According to r2SCAN, Na2(BH4)Br in R3m has a ΔEf of -0.73 eV atom⁻¹.
At the r2SCAN level, Rb6MgBr8 in No. 225 shows a ΔEf of -1.92 eV atom⁻¹.
In the lab, Na2Se2 (P63/mmc) shows a formation enthalpy of -193.9 kJ/mol for NaSe (reaction calorimetry in liquid ammonia). According to HSE06, Na2Se2 in No. 194 has a ΔEf of -0.93 eV atom⁻¹.
Experimentally, MgTe (P63mc) has a formation enthalpy of -208 kJ/mol, or -1.08 eV/atom (powder, tabulated experimental enthalpy). According to r2SCAN+rVV10, wurtzite MgTe in No. 186 has a ΔEf of -1.03 eV atom⁻¹.